Calculated properties

In2Ga2AlP5 (Imm2) by PET-OMAD-S+D3(BJ) (machine-learned potential) → formation energy per atom -0.30 eV atom⁻¹
TaTiAu8 (Cmmm) by DFT (r2SCAN) → formation energy per atom -0.13 eV atom⁻¹
BaHN (I4mm, #107) by PET-OMAD-S (machine-learned potential) → formation energy per atom -0.66 eV atom⁻¹; vs measured: BaHN (Fm-3m): formation enthalpy = -53.8 kcal/mol (298 K)
ScInZr4N6 (C2/m, #12) by DFT-PBEsol → formation energy per atom -1.56 eV atom⁻¹
GaN (P4_2/mnm, #136) by DFT (r2SCAN) → formation energy per atom -0.60 eV atom⁻¹; vs measured: GaN (P63mc): formation enthalpy = -100 kJ/mol
Rb2HfBr4I2 (C2/m, #12) by DFT (r2SCAN) → formation energy per atom -1.85 eV atom⁻¹
Au4Ag (I4/mmm, #139) by hybrid DFT (HSE06) → formation energy per atom -0.02 eV atom⁻¹
Ti5In (P-62m, #189) by DFT-PBEsol → formation energy per atom -0.08 eV atom⁻¹